DFT results

When Sr2HfZrN4 in C2/m is calculated with revPBE, the volume is 14.9 Å³ per atom. We ran PBEsol on CsAgO in Cmcm and found that its volume is 29.2 Å³ per atom. When CsAgO (I4/m) is measured, the volume is 27.01 Å³/atom (diffraction). When cubic perovskite barium zirconate is calculated with PBEsol, the volume is 14.9 Å³ per atom. Experimentally, it has a volume of 14.73 Å³/atom (diffraction). We ran r2SCAN on dicalcium silicate in P21/c and found that its volume is 13.5 Å³ per atom. In the lab, it shows a volume of 12.24 Å³/atom (diffraction). When MoSSe in Cm (under 1.5 GPa) is calculated with GFN1-xTB (tight binding) (remark: doubtful: it relaxed to a cell whose proportions differ from the given one's by over 8%), the volume is 18.5 Å³ per atom. When In3GaTe2Se2 in P3m1 is calculated with r²SCAN+rVV10, the volume is 31.2 Å³ per atom. We ran PBE+D3(BJ) on AlVAs2I2 in Amm2 and found that its volume is 25.1 Å³ per atom. We ran LDA on KLiTe in P4/nmm and found that its volume is 27.4 Å³ per atom. In experiments on it, the volume is 30.12 Å³/atom (diffraction).